PbB2Se4 (space group I422) | a fit to the RPA's screening (on r2SCAN's bands) | screening parameter: 1.21 Å⁻¹
CaB2C6 (space group Fmm2) | HSE06 | HSE06 conduction-band complexity factor: 3 | effective mass m* of electrons along the axis of smallest mass from the HSE06 hybrid functional: 0.19 mₑ | HSE06 electron effective mass along the heaviest direction: 1.32 mₑ | minimum vertical separation between the two lowest conduction bands near the CBM (HSE06): 0.33 eV | assured electron Fermi-surface complexity factor Nv*K* at the HSE06 level: 3 | assured HSE06 electron DOS effective mass: 0.54 mₑ
Sb3Te2Se2 (space group C2/m), (401) surface | r2SCAN+rVV10 (remark: perhaps lowered by a distortion) | surface energy σ: 0.26 J m-2
Ti2CN (space group R-3m), (10-14) surface | r²SCAN | adsorption energy E_ads of H at the r2SCAN level: 0.09 eV | adsorption energy E_ads of N at the r2SCAN level: 0.16 eV | hydrogen adsorption energy minus nitrogen adsorption energy with the r2SCAN meta-GGA functional: -0.076 eV
Ga4Al2O9 (space group C2/m) | r²SCAN | ε∞ (r2SCAN): 3.48
Ag2HgSiSe4 (space group I-42m) | DD-RSH-CAM with spin-orbit coupling | calculated Eg: 1.13 eV
AlBO3 (aluminum orthoborate) (space group Cc) | r²SCAN | shear modulus: 37 GPa | Young's modulus: 89 GPa
(116)-oriented Ca3YPt4 surface (space group I4/mmm) | r²SCAN | WF: 2.83 eV
SrMg2Rh (space group Cmcm) | r²SCAN | formation energy: -0.33 eV atom⁻¹
BaMgO2 (space group P4/mmm) | r²SCAN | average volume per atom: 16.7 Å3/atom
CsSmCdSe3 (space group Cmcm) | G₀W₀@r2SCAN (remark: 4f levels left out) | calculated G₀W₀ quasiparticle band gap: 3.63 eV; vs measured: band gap 2.45 eV (single crystal, (001) face)
LaNiO2 (space group P4/mmm) | r²SCAN | formation energy: -2.45 eV atom⁻¹
chalcopyrite ZnSiSb2 | r2SCAN+rVV10 | density: 5.16 g/cm3 | crystal binding energy relative to isolated atoms: 3.02 eV atom⁻¹
InGaTe (space group P3m1) | r2SCAN+rVV10 | bulk modulus B0: 35 GPa
Mg24GaAl15N32 (space group P1) | r2SCANh | calculated Eg: 4.11 eV
Fe2WO6 (space group Pbcn) | r²SCAN | shear modulus: 73 GPa | Young's modulus: 195 GPa
Zr18N (space group P-3m1), non-spin-polarized | r²SCAN | formation energy: -0.21 eV atom⁻¹
(031)-oriented NbV3C2 surface (space group Imma) | r²SCAN | WF: 4.16 eV
La5Cu2 (space group C2/c) | r²SCAN | bulk modulus B0: 31 GPa
Li2CaTiO4 (space group I-42m) | derived from HSE06, and from the study of self-trapping (r2SCAN, with the carrier's self-interaction removed), with any spin-orbit correction | calculated energy gap, corrected for any spin-orbit coupling, minus the depth of the self-trapped electron state below the CBM: 4.29 eV
cubic antiperovskite Ni3CuN | r²SCAN | average volume per atom: 10.1 Å3/atom
Ca2Al2Ge3 (space group C2/m) | r²SCAN | shear modulus: 34 GPa | Young's modulus: 86 GPa
Li8TaNb7O24 (space group R3) | r²SCAN | density: 4.99 g/cm3 | energy relative to competing phases: 0 meV/atom | crystal binding energy relative to isolated atoms: 6.16 eV atom⁻¹
CaMg4Cu2 (space group P42/mnm) | r²SCAN | net magnetization: 0.00 μ_B/atom
WMnP2 (space group P21/m) | r²SCAN | average volume per atom: 14.1 Å3/atom
BaCa2MgSi2O8 (space group P-3) | HSE06 | calculated direct gap Eg^dir: 7.07 eV
Sr7CdAl12O24Se2 (space group R3m) | HSE06 | calculated Eg: 3.89 eV
Ba2As2S5 (space group Pca21) | HSE06 | calculated direct gap Eg^dir: 2.01 eV | calculated band gap in the presence of spin-orbit coupling: 2.00 eV; vs measured: band gap 2.02 eV (powder, diffuse reflectance)
Sc2WO6 (space group Pbcn) | r²SCAN | average volume per atom: 11.5 Å3/atom
(112)-oriented Ni3Pd surface (space group I4/mmm) | r²SCAN | WF: 4.76 eV
Na3SF (space group Pnma) | r2SCAN+rVV10 | net magnetization: 0.00 μ_B/atom
CrSnSe3 (space group R-3), scheme: MBD-FI, parts: layers | HSE06+TS (on r2SCAN+rVV10's structures) | HSE06+TS exfoliation energy: 24.0 meV Å⁻²